Calculated properties

Formula & Symmetry & Case & Method & Remark & Result & experimental value \\
\hline
MnBAsO & Pmc2₁, #26 & - & r2SCAN & - & largest spin moment on one atom 3.857 μB & - \\
Cr₄AgHgSe₈ & F-43m, #216 & ++−− spin pattern & HISS & - & largest spin moment on one atom 2.929 μB; energy relative to the parallel start 70.61 meV per Cr atom & - \\
La₂VNiO₆ & R-3, #148 & (0001) biaxial strain, ε∥ = +1%, ε⊥ = 0 & HSE06 & not the ground state & largest spin moment on one atom 1.700 μB & - \\
MnPt₇ & R-3m, #166 & - & WC & - & largest spin moment on one atom 3.892 μB & - \\
LaMnSbO₆ & P312, #149 & - & HISS & - & largest spin moment on one atom 2.804 μB & - \\
Cs₂CrClBr₅ & I4mm, #107 & under biaxial strain of -2.4% in the (001) plane & HSE06 & - & largest spin moment on one atom 3.039 μB & - \\
manganese(III) bromide & R-3, #148 & spins antiparallel between neighbouring (10-10) planes & rev-vdW-DF2 & - & largest spin moment on one atom 3.610 μB; energy relative to the ferromagnetic start -76.14 meV per Mn atom & - \\
KFeO₆Cl & P312, #149 & external pressure of 5 GPa & HSE06 & - & largest spin moment on one atom 1.890 μB & - \\
EuHCl & P4/nmm & - & PBEsol+SOC & - & largest spin moment on one atom 6.599 μB; largest orbital moment on one atom, in size 0.131 μB & - \\
GdCdAsO & P4/nmm, #129 & under biaxial strain of -0.8% in the (001) plane & PBEsol & - & largest spin moment on one atom 6.763 μB; energy relative to the unstrained cell 1.353 meV/atom; mean in-plane stress, positive in tension -1.368 GPa & - \\
Ag₂CuF₄ & Cmce, #64 & - & mTASK & - & largest spin moment on one atom 0.747 μB & - \\
Ba₃NiO₄ & R-3c, #167 & under biaxial strain of -0.5% in the (0001) plane & r2SCAN & - & largest spin moment on one atom 1.301 μB & - \\
VSnS₂Se₂ & P-3m1, #164 & - & HSE06 & - & largest spin moment on one atom 1.388 μB & - \\
Gd2CuO4 & I4/mmm & -0.8% uniaxial strain along [100] & HSE06 & - & largest spin moment on one atom 6.841 μB & - \\
NiCO₅ & P1, #1 & AFM ↑↓↑↓ & HSE06 & - & largest spin moment on one atom 1.616 μB; energy relative to the parallel start 0.447 meV per Ni atom & - \\
Ba4MgCr5O15 & P2/m & - & PBE+U & - & largest spin moment on one atom 2.260 μB & - \\
Pb2VO4 & I4/mmm & - & HSE06 & - & largest spin moment on one atom 1.114 μB & - \\
α-TeVO₄ & - & under biaxial strain of +1% in the (100) plane & PBEsol & - & largest spin moment on one atom 0.988 μB; energy relative to the unstrained cell 1.261 meV/atom; mean in-plane stress, positive in tension 1.871 GPa & - \\
C₆H₁₅Cl₃CuN₂O & Pna2₁, #33 & external pressure of 0.5 GPa & HSE06+D3(BJ) & - & largest spin moment on one atom 0.693 μB & - \\
Cr₃As₂O₈ & P-1, #2 & - & r2SCAN & not the ground state; doubtful: two programs disagree under PBEsol & largest spin moment on one atom 3.261 μB & - \\
EuNi10Ga3 & Fmm2 & - & PBE+U & - & largest spin moment on one atom 6.690 μB & - \\
CrB2 & Cmmm & spins parallel & MGGAC & - & largest spin moment on one atom 2.111 μB & CrB2 (hexagonal C32 (AlB2-type), P6/mmm): ordered moment = 0.5 μB (single crystal, for Cr, neutron scattering) \\
VNbO₄ & Cmm2, #35 & uud state & HSE06 & - & largest spin moment on one atom 1.792 μB & - \\
MnH12TeO9 & R3 & at 3 GPa & WC & - & largest spin moment on one atom 4.449 μB & - \\
copper(II) metasilicate & Pmma, #51 & under biaxial strain of -1.6% in the (001) plane & rev-vdW-DF2 & not the ground state & largest spin moment on one atom 0.632 μB; energy relative to the unstrained cell 3.392 meV/atom; mean in-plane stress, positive in tension -2.785 GPa & - \\
La₃Mn₂O₇ & I4/mmm, #139 & - & mBEEF & doubtful: differences from other cells or methods may come from unequal k-meshes, smearings or other settings & largest spin moment on one atom 4.081 μB & - \\
Pb3HfMn2O9 & P-3m1 & - & PBEsol+U & - & largest spin moment on one atom 2.918 μB & - \\
Cr2ZrS4 & C2/m & spins alternating (001) planes & r2SCAN & - & largest spin moment on one atom 3.273 μB; energy relative to the ferromagnetic start 47.83 meV per Cr atom & - \\
2H delafossite copper(I) chromite & - & ++−− spin pattern & HSE06 & - & largest spin moment on one atom 2.894 μB & CuCrO2 (R-3m): ordered moment = 2.8 μB (single crystal, for Cr, 5 K, neutron diffraction) \\
rubidium trichloromanganate & P4/mbm, #127 & uud state & HSE06 & - & largest spin moment on one atom 4.579 μB; energy relative to the parallel start -19.16 meV per Mn atom & RbMnCl3 (phase not stated): ordered moment = 4.2 μB (for Mn, 4.2 K, from (102) magnetic line, neutron diffraction) \\
KFeO₆I & P312, #149 & external pressure of 5 GPa & MS2 & - & largest spin moment on one atom 1.628 μB & - \\
NdHI₂ & R3m, #160 & same cell size and shape as LaHI₂ & HSE06+D3(BJ) & - & largest spin moment on one atom 2.848 μB & - \\